Calculated properties

rock-salt RbCl (Fm3̄m, no. 225)
functional: r2SCAN0
calculated least direct gap: 7.31 eV
measured: band gap 8.5 eV

orthorhombic PdSe₂
functional: B3LYP
remark: it relaxed far from the starting structure
calculated least direct gap: 2.62 eV

Tl4Nb2S11 (P-1)
functional: r2SCAN0
calculated least direct gap: 2.92 eV

RbH₃Se₂O₆ (P2₁2₁2₁, no. 19), r2SCAN-optimized structure
functional: G₀W₀@HSE06
calculated least direct gap: 7.64 eV
measured: optical gap 4.84 eV (single crystal, 293 K, optical absorption edge)

calcite-type VBO₃
functional: HSE06
calculated least direct gap: 2.90 eV

δ-Y2S3 (P21/m), on the r2SCAN structure
functional: r2SCANh
calculated least direct gap: 2.45 eV
measured: band gap 2.58 eV (monoclinic)

paramelaconite (Cu₄O₃)
functional: r2SCAN0
calculated least direct gap: 3.75 eV
measured: Cu4O3 (tetragonal paramelaconite, I41/amd): smallest direct gap 1.65 eV (film, UV-vis transmittance and reflectance)

Rb3Sb2Br9 (P-3m1), on the r2SCAN+rVV10 structure
functional: an optimally tuned hybrid with spin-orbit coupling
calculated least direct gap: 3.02 eV
measured: optical gap 2.48 eV (at an unstated temperature)

pyrophanite (MnTiO3) (R-3)
functional: r2SCANh
calculated least direct gap: 3.15 eV

MnPSe₃ (R3̄, no. 148), structure from r2SCAN with the rVV10 vdW correction
functional: B3LYP
calculated least direct gap: 2.78 eV
measured: band gap 2.29 eV (295 K, optical transmission)

chalcopyrite GaLiTe₂, structure from r2SCAN with the rVV10 vdW correction
functional: G₀W₀@r2SCAN
calculated least direct gap: 3.05 eV
measured: band gap 2.31 eV (chalcopyrite)

strontium gallium sulfide (SrGa₂S₄) (Fddd, no. 70), r2SCAN-optimized structure
functional: PBE0
calculated least direct gap: 4.72 eV

delta-Er₂S₃, r2SCAN-optimized structure
functional: G₀W₀@HSE06
remark: 4f levels left out
calculated least direct gap: 3.04 eV
measured: band gap 2.58 eV (monoclinic, single crystal)

Rb2ZrF6 (P-3m1)
functional: r2SCANh
calculated least direct gap: 8.78 eV

sulvanite NbCu₃S₄
functional: PBEsol
calculated least direct gap: 2.09 eV

lanthanum zirconium sulfide (La₂ZrS₅) (Pnma, no. 62)
functional: RPBE
calculated least direct gap: 1.20 eV

gallium tin sulfide (Ga₂Sn₂S₅) (Pna2₁, no. 33)
functional: r2SCAN0
calculated least direct gap: 3.29 eV

Cu2ZnSnS4 (I-4)
functional: HSE06, corrected for spin-orbit coupling
calculated least direct gap: 1.43 eV

orthorhombic InLiS₂, r2SCAN-optimized structure
functional: G₀W₀@r2SCAN, plus r2SCAN's shift by spin-orbit coupling
calculated least direct gap: 3.88 eV
measured: band gap 3.57 eV (298 K)

palladium selenide (PdSe) (P4₂/mbc, no. 135)
functional: PBE0
calculated least direct gap: 1.58 eV

Bi₂O₂Se (I4/mmm, no. 139)
functional: HSE06, corrected for spin-orbit coupling
calculated least direct gap: 1.73 eV

indium bromide (InBr) (Cmcm, no. 63)
functional: r2SCAN+rVV10
calculated least direct gap: 1.42 eV
measured: smallest direct gap 2.33 eV (2 K, polarised reflection)

ThOS (P4/nmm, no. 129), r2SCAN-optimized structure
functional: HSE06
calculated least direct gap: 2.05 eV
measured: optical gap 2.22 eV (at an unstated temperature, by optical absorption, on a single crystal)

lithium oxide (Li₂O) (Fm3̄m, no. 225)
functional: optB86b-vdW
calculated least direct gap: 5.42 eV

Ba2BiInSe5 (Cmc21), on the r2SCAN+rVV10 structure
functional: QSGW with the vertex
calculated least direct gap: 2.56 eV

Nb3Se5Cl7 (P21/m)
functional: MS2
calculated least direct gap: 1.34 eV
measured: band gap 1.49 eV (monoclinic, 300 K)

bixbyite In2O3 (Ia-3)
functional: r2SCAN
calculated least direct gap: 1.65 eV
measured: optical gap 3.75 eV (direct, undoped)

β-MnS
functional: HSE06+D3
calculated least direct gap: 3.36 eV

europium vanadium oxide (EuVO₄) (I4₁/amd, no. 141), r2SCAN-optimized structure
functional: HISS
calculated least direct gap: 4.94 eV

orthorhombic CrAg₂O₄, r2SCAN-optimized structure
functional: r2SCANh
calculated least direct gap: 2.29 eV

1T-GeI₂, structure from r2SCAN with the rVV10 vdW correction
functional: HSE06 with spin-orbit coupling
calculated least direct gap: 2.43 eV
measured: band gap 2.59 eV (optical measurement)

Na₂B₈O₁₃ (P2₁/c, no. 14)
functional: vdW-DF3-opt2
calculated least direct gap: 5.44 eV